Calculated properties

Formula, Symmetry, Case, experiment, Theory, Remark, Result
trigonal GaGe2SbTe5, P3m1, -, -, PBE+rVV10L, -, density of states N(E) averaged over approximately EF ± 0.2 eV 0.314 states/eV per atom
hexagonal CaPtBi, P-6m2, at 2 GPa, -, r2SCAN, -, density of states N(E) averaged over approximately EF ± 0.2 eV 0.260 states/eV per atom; avg. Fermi velocity vF 8.195 10⁵ m/s
CoHf2O5, Cmcm, -, -, r2SCAN, -, maximum site-projected spin moment 2.700 Bohr magnetons
monoclinic Fe3CoPt4, C2/m, "+1% strain along [001], no Poisson relaxation", -, PBEsol, -, net spin moment 1.55 μB/atom
monoclinic Na3V2SbO6, C2/m, -, -, PBE+U, -, cell length a 5.512 Å; cell length b 9.542 Å; lattice parameter c 5.739 Å; interaxial angle β in the conventional cell 108.7 deg
trigonal CrWHfN3, P3m1, -, -, PBEsol, not the ground state, net spin moment 0.00 μB/atom
Ta6GaAl, Pm-3, -, -, PBEsol, -, calculated Eg 0.00 eV
rhombohedral In2O3 (indium(III) oxide), R-3, -, In2O3 (R-3c): volume = 12.61 Å³/atom (diffraction), PBE, -, cell volume per atom 14.2 A^3/atom
tetragonal CeAsS, P4/nmm, -, -, PBE+D3, doubtful: it includes the strain energy of another functional's geometry, formation energy per atom -1.64 eV/atom
orthorhombic Cd2MnO4, Fmmm, -, -, PBEsol, -, formation energy per atom -1.24 eV/atom
monoclinic GaAlB2N4, Cm, -, -, PBE0, -, calculated minimum vertical band gap 6.104 eV
Fe4CoNi3, I4/mmm, +1.5% uniaxial strain along [001], -, PBEsol, -, cell volume per atom 10.8 A^3/atom
L12 Pt3Ag, Pm-3m, -, -, PBEsol, doubtful, avg. Fermi velocity vF 4.009 10⁵ m/s
rhombohedral Ta3Nb2C5, R-3m, under biaxial strain of +1% in the (0001) plane, -, PBEsol, -, cell length a 3.175 Å; lattice parameter c 38.22 Å; volumetric mass density 11.78 g cm⁻³; average nearest-neighbor distance 2.228 Å; shortest Nb–X distance (X in the first shell) 2.230 Å; longest Nb bond length in the first coordination shell 2.243 Å
AgCu3Co2Sn2, R3m, -, -, MACE-MPA-0 (machine-learned potential), -, formation energy per atom 0.19 eV/atom
GeSe (germanium selenide), -, "two-dimensional crystal, +1.2% uniaxial strain along the shortest lattice vector", -, HSEsol, -, ionization potential 4.62 eV